Calculated properties

Crystal, Symmetry, Case, Theory, Remark, Result, expt.
In2STe2, Imm2, -, GGA-PBEsol, -, ΔHf -0.33 eV atom⁻¹, -
Ge2BiO3, C2/m, -, r²SCAN+rVV10, -, average volume per atom 16.8 A^3/atom, -
Au3LuAs2, C2/m, -, SG4, -, "near-Fermi-level density of states (DOS, window half-width ≈ 0.4 eV) 0.233 states/eV per atom", -
Hg6Mg2Sr, Immm, with the lattice vectors of SrMg2Zn6, HSE, -, "near-Fermi-level density of states (DOS, window half-width ≈ 0.2 eV) 0.323 states/eV per atom", -
FeSi2, Cmce, under 2 GPa, r²SCAN, -, direction-averaged hole mass mh (harmonic mean) 0.262 m_e, FeSi2 (Cmce) at ambient pressure: hole mass 0.9 m_e (multi-band fit to Udono's measured conductivity)
Co5Ga4Al, P4/mmm, -, HSE, -, ΔHf -0.14 eV atom⁻¹, -
Pt7Sn, Fm-3m, -, GFN1-xTB (tight binding), -, longitudinal sound velocity vl (polycrystalline) 3.506 km s⁻¹; S-wave velocity of the polycrystalline material 0.954 km s⁻¹; θD from the mean sound velocity 126.9 K, -
SnCd4Se2Te3, Imm2, -, GAM, doubtful: it includes the strain energy of another functional's geometry, ΔHf -0.15 eV atom⁻¹, -
WSi2, Cmcm, -, r²SCAN+rVV10, -, "near-Fermi-level density of states (DOS, window half-width ≈ 0.2 eV) 0.283 states/eV per atom", -
anorpiment (As2S3), P-1, -, mTASK, -, optical absorption threshold at 10 per micron 3.637 eV; power reflection coefficient at 589 nm 18.16 %; index of refraction n for 589 nm light 2.485; optical extinction coefficient at a wavelength of 589 nm 0.000; index of refraction n for 193 nm light 2.379; optical extinction coefficient at a wavelength of 193 nm 1.536, As2S3 (amorphous): refractive index 2.4 (at 2000 nm)
CdTiVO4, Cm, on the lattice of MnTiVO4, WC, -, "near-Fermi-level density of states (DOS, window half-width ≈ 0.2 eV) 0.348 states/eV per atom; spin polarization near EF 50.68 %; maximum spin magnetic moment on a single atom 2.023 Bohr magnetons", -
Al3LaMg4, P4/mmm, "(100) plane strained biaxially by -3%, remaining dimensions unchanged", r²SCAN, -, avg. NN distance rNN 2.760 Å; shortest center-to-vertex distance in the Al coordination polyhedron 2.437 Å; longest Al bond length in the first coordination shell 2.774 Å, -
Sr2VInAl2S8, P-42m, -, r²SCAN+rVV10, -, maximum spin magnetic moment on a single atom 1.796 Bohr magnetons, -
SrCl2, P-3m1, -, HSE06+D3, -, average volume per atom 32.6 A^3/atom, SrCl2 (Fm-3m): volume 28.30 Å³/atom (diffraction)
Ba3Zn2Pb2Si2, Cm, -, HSE, -, theoretical Eg 0.00 eV, -
InLi2AsI6, R-3, -, PBE0, -, theoretical Eg 2.67 eV, -
Sc3Au2Zn2In2, Cm, -, GGA-PBEsol, -, ΔHf -0.56 eV atom⁻¹, -
AlScY2O6, R-3, -1.6% uniaxial deformation along [0001], GGA-PBEsol, -, a-axis lattice constant 5.479 Å; c 12.83 Å; density 5.164 g/cm^3; avg. NN distance rNN 1.979 Å; shortest center-to-vertex distance in the Sc coordination polyhedron 2.069 Å; longest Sc bond length in the first coordination shell 2.069 Å, -
MnFe11Co4Pd2Ni2, I4mm, -, PET-OMat-S (machine-learned potential), -, average volume per atom 12.0 A^3/atom, -
Ni3PtY4, I4/mmm, -, r²SCAN, -, "near-Fermi-level density of states (DOS, window half-width ≈ 0.4 eV) 0.630 states/eV per atom", -
beta-IrTi, Pm-3m, under 12 GPa, AM05, -, average volume per atom 13.9 A^3/atom, IrTi (P4/mmm) at ambient pressure: volume 14.74 Å³/atom (diffraction)
scheelite-type CaSeO4, -, with the lattice vectors of CaMoO4, HSE06@PBE, -, theoretical Eg 5.50 eV, -
C3H5N9, P-1, "(001) plane strained biaxially by +3%, remaining dimensions unchanged", HSE06+D3, -, avg. NN distance rNN 1.185 Å; shortest center-to-vertex distance in the N coordination polyhedron 1.015 Å; longest N bond length in the first coordination shell 1.440 Å, -
InSb2Se4, Cm, Cm site ordering, r²SCAN+D3(BJ), -, "near-Fermi-level density of states (DOS, window half-width ≈ 0.4 eV) 0.241 states/eV per atom; total energy minus that of the C2/m configuration in which 40% of pairs are unlike -9.464 meV per atom", -
Au2Mo2O7, P-1, -, GGA-PBEsol, -, average volume per atom 15.1 A^3/atom, -
Cd6MgS7, R3m, under biaxial strain of +0.75% in the (0001) plane, r²SCAN, -, direction-averaged hole mass mh (harmonic mean) 0.496 m_e; strain energy per atom 0.673 meV per atom; half-trace of the in-plane stress tensor (compression negative) 0.720 GPa, -
BiAu3Na2RbAs, R3m, -, SevenNet-0 (machine-learned potential), doubtful: it relaxed to a cell whose proportions differ from the given one's by over 8%, lowest zone-center optical phonon frequency (negative if imaginary) 26.88 cm-1, -
C7H5NS5, P-1, -1.5% uniaxial deformation along [100], r²SCAN+D3(BJ), -, a-axis lattice constant 3.942 Å; lattice parameter b 10.28 Å; c 12.14 Å; density 1.786 g/cm^3; avg. NN distance rNN 1.340 Å; shortest center-to-vertex distance in the S coordination polyhedron 1.352 Å, -
ZrBaAs2, P63/mmc, -, r²SCAN, -, "near-Fermi-level density of states (DOS, window half-width ≈ 0.2 eV) 0.153 states/eV per atom", -
Ti2Nb3Ru5, P4/mmm, +3% shear strain between [001] and [110], GGA-PBEsol, -, "near-Fermi-level density of states (DOS, window half-width ≈ 0.2 eV) 0.911 states/eV per atom; strain energy per atom 3.422 meV per atom; shearing stress 2.527 GPa", -
C6H8N2, P21/c, under 4.5 GPa, G0W0+BSE, -, binding energy of the lowest zero-momentum exciton 1.905 eV; BSE refractive index at 589 nm 1.853, -
NiRbCsBr5, Imm2, with the lattice vectors of CsRbNiCl5, HSE, -, net magnetization 0.12 Bohr magnetons per atom, -